Computed values

When a 2D sheet of monoclinic gallium telluride (1L) is calculated with r2SCAN+D3(BJ), the mean electron effective mass is 0.31 m_e.
When the (10-10) face of wurtzite aluminum nitride (10.8 Å slab) is calculated with HSE06@PBE, the electron affinity is 2.63 eV. When AlN (P63mc) is measured, the electron affinity is 1.9 eV.
When TiHf<sub>2</sub>NbO<sub>8</sub> [No. 47] is calculated with PBEsol (remark: doubtful), the density of states within about 0.4 eV of the Fermi level is 0.287 states/eV per atom and the spin polarisation near the Fermi level is 23.88 %.
We ran PBEsol on Cd<sub>2</sub>HgZnS<sub>4</sub> [No. 38] and found that its density is 5.470 g/cm³, its mean distance to the nearest neighbour is 2.430 Å, its lattice constant a is 4.039 Å, its lattice constant b is 8.110 Å, its lattice constant c is 11.47 Å and its mean distance from Cd to its 4 nearest neighbours is 2.521 Å.
We ran LDA on 2H-WSSe and found that its theoretical band gap is 0.87 eV. As measured, WSSe (P3m1) has an optical gap of 1.9 eV (film, 1 layer, 0 K, photoluminescence).
We ran PBE on the (100) surface of FeCoPd [I4mm] (4.2 Å film) and found that its work function is 4.33 eV.
When 2H-silicon carbide is calculated with PBEsol, the lattice constant a is 3.078 Å and the lattice constant c is 5.051 Å. As measured, SiC (P63mc) has a = 3.081, c = 5.039 Å (α, wurtzite).
We ran PBE on the (001) face of AuCuIn [No. 63] (11.3 Å slab) and found that its mean distance to the nearest neighbour is 2.760 Å, its distance between the film's outermost nuclei is 9.430 Å and its shortest distance between two atoms is 2.726 Å.
We ran LDA on Cd<sub>3</sub>MgZn<sub>2</sub>Te<sub>6</sub> [No. 157] and found that its mean electron effective mass is 0.08 m_e.
We ran HSE06 on the (11-20) face of Cd<sub>3</sub>S<sub>2</sub>Se [No. 156] (6.4 Å slab) and found that its ionization energy is 6.42 eV.
When the point defect Ga<sub>As</sub><sup>0</sup> (site 3 of 4) in GaAl<sub>4</sub>As<sub>4</sub>Sb [No. 160] (40-atom supercell, referenced to the pure elements) is calculated with PBEsol (remark: doubtful), the formation energy is 2.08 eV.
When NaZnAs [No. 129] is calculated with HSE06@PBE, the theoretical band gap is 1.23 eV.
We ran PBE+D3(BJ) on a 2D sheet of HfSbCl [No. 156] (3-layer slab) and found that its theoretical band gap is 0.00 eV.
When the (100) face of PtNi<sub>6</sub> [No. 12] (5.0 Å slab) is calculated with PBEsol, the net magnetic moment is 0.65 μB/atom.
We ran PET-MAD-S 1.6 (machine-learned potential) on the (11-20) face of Zr<sub>2</sub>CSe [No. 166] (3.5 Å slab) and found that its surface energy is 1.71 J/m2.
When ordered HgSe<sub>0.8</sub>Te<sub>0.2</sub> [No. 119] is calculated with SevenNet-0 (machine-learned potential), the volume is 32.0 Å³/atom.
We ran PBE on the point defect C<sub>i</sub><sup>0</sup> in FeB-type zirconium monosilicide (32-atom host supercell, Zr-rich regime) and found that its formation energy is 1.73 eV.
When the (11-20) surface of BeGeAs2 [P3m1] (9.5 Å film) is calculated with PBE, the theoretical smallest direct gap is 0.731 eV.
We ran PBEsol on Li<sub>8</sub>Ag<sub>4</sub>Bi<sub>3</sub>Sb [No. 215] and found that its volume is 18.6 Å³/atom.
We ran MACE-MPA-0 (machine-learned potential) on the (010) face of VPtNi [No. 44] (9.1 Å slab) and found that its surface energy is 2.56 J/m2.
When the (11-20) face of NbSiC<sub>2</sub> [No. 186] (4.8 Å slab) is calculated with PBEsol, the density of states within about 0.2 eV of the Fermi level is 0.241 states/eV per atom.
We ran PET-OMat-S (machine-learned potential) on Hf<sub>3</sub>Zr<sub>2</sub>TiN<sub>6</sub> [No. 10] and found that its volume is 11.5 Å³/atom.
When a 2D sheet of Ga<sub>6</sub>Se<sub>5</sub>S is calculated with PBE, the energy of mixing from GaSe and GaS as such sheets is 2.201 meV/atom.
When rutile MoO2 [P42/mnm] is calculated with r2SCAN+rVV10, the density of states within about 0.2 eV of the Fermi level is 0.321 states/eV per atom.